Simulation summary

LDA predicts that Nb6C5N (C2/m) has a volume of 10.8 Å³/atom. PET-MAD-S 1.6 (machine-learned potential) predicts that Na4PNF2 (P3m1, No. 156) has a volume of 15.8 Å³/atom. As measured, RbCl (Fm-3m) has a volume of 35.63 Å³/atom (diffraction). PBE predicts that rock-salt RbCl (Fm-3m) has a volume of 37.6 Å³/atom. In experiments on CO2 (Pa-3), the volume is 14.82 Å³/atom (150 K, diffraction). r2SCAN predicts that CO2 (C2/c) has a volume of 7.7 Å³/atom. PBE predicts that Li6CdO4 (P42/nmc) has a volume of 10.1 Å³/atom. PBE predicts that ordered In0.75Ga0.25S (I422, No. 97) (at p = 0.5 GPa) has a volume of 24.7 Å³/atom. MACE-MPA-0 (machine-learned potential) gives ordered Sn0.5Ge0.5S (R-3m, No. 166) a volume of 22.6 Å³/atom. PBE gives ScGaO3 (R3c, No. 161) (at p = 5 GPa) a volume of 10.6 Å³/atom. PET-OMAD-S (machine-learned potential) gives CdMg2ZnO4 (Amm2, No. 38) ((001)-plane biaxial strain: -2.4%) a volume of 13.1 Å³/atom. PBEsol gives ordered Hf0.125Ti0.875Si (Pm, No. 6) a volume of 14.9 Å³/atom. r2SCAN gives cubic YSn3 a volume of 25.9 Å³/atom. When HgTe (F-43m) is measured, the volume is 34.01 Å³/atom (diffraction). PBEsol predicts that cubic HgTe (F-43m, No. 216) has a volume of 34.5 Å³/atom. SevenNet-l3i5 (machine-learned potential) gives Ba3W2O8 (R-3m, No. 166) a volume of 17.8 Å³/atom. r2SCAN predicts that BaFe2TiO6 (R3, No. 146) has a volume of 11.8 Å³/atom. PBE+D3(BJ) predicts that Sb4S4BrI3 (Pm) (+0.5% uniaxial strain along [001]) has a volume of 28.3 Å³/atom. PET-OMat-S+D3(BJ) (machine-learned potential) predicts that BiSb3Se2Te4 (R3m, No. 160) has a volume of 30.5 Å³/atom. LDA gives SrCu2O3 (Cmmm) (at 4.5 GPa) a volume of 12.0 Å³/atom. PW91 gives Ga2AlN3 (P3m1, No. 156) (-1.5% uniaxial strain parallel to [11-20]) a volume of 11.4 Å³/atom. PBEsol gives Al4As3 (R-3m, No. 166) a volume of 18.6 Å³/atom. PBE predicts that ordered ZnSe0.5Te0.5 (Amm2, No. 38) has a volume of 23.6 Å³/atom. PET-OMAD-S (machine-learned potential) predicts that ordered AlSb0.75P0.25 (P-43m, No. 215) has a volume of 26.7 Å³/atom. When Co9S8 (Fm-3m) is measured, the volume is 14.39 Å³/atom (diffraction). MACE-MPA-0 (machine-learned potential) gives Co9S8 (Fm-3m) a volume of 13.9 Å³/atom. PBEsol gives Co3Ni3P2As4 (Cm, No. 8) ((010)-plane biaxial strain: +0.8%) a volume of 13.0 Å³/atom. SevenNet-l3i5 (machine-learned potential) gives LaYGa2O6 (I-42m) a volume of 11.7 Å³/atom. PET-OMat-S (machine-learned potential) gives TiTaO4 (P-4m2, No. 115) (at p = 8 GPa) a volume of 10.0 Å³/atom. PBEsol gives Cu2InGaO4 (C2/m) a volume of 12.3 Å³/atom. MACE-MPA-0 (machine-learned potential) predicts that CoPdSi2 (P21, No. 4) has a volume of 12.4 Å³/atom. PBEsol predicts that KLaSn2O6 (P4/mmm, No. 123) has a volume of 13.4 Å³/atom. PET-OMAD-S (machine-learned potential) gives HgZn4Se4Te (Imm2) (+2.4% biaxial strain in the (001) plane) a volume of 25.1 Å³/atom. Measurements on Mn2P (P-62m) find a volume of 12.26 Å³/atom (diffraction). RPBE gives Mn2P (P-62m, No. 189) (non-spin-polarized) a volume of 11.2 Å³/atom. PBE gives Mo3Fe3N (Fd-3m) (-3% uniaxial strain along [110]) (remark: not the ground state; doubtful) a volume of 11.8 Å³/atom. PET-MAD-S 1.6 (machine-learned potential) predicts that PtInSn (F-43m, No. 216) has a volume of 22.1 Å³/atom.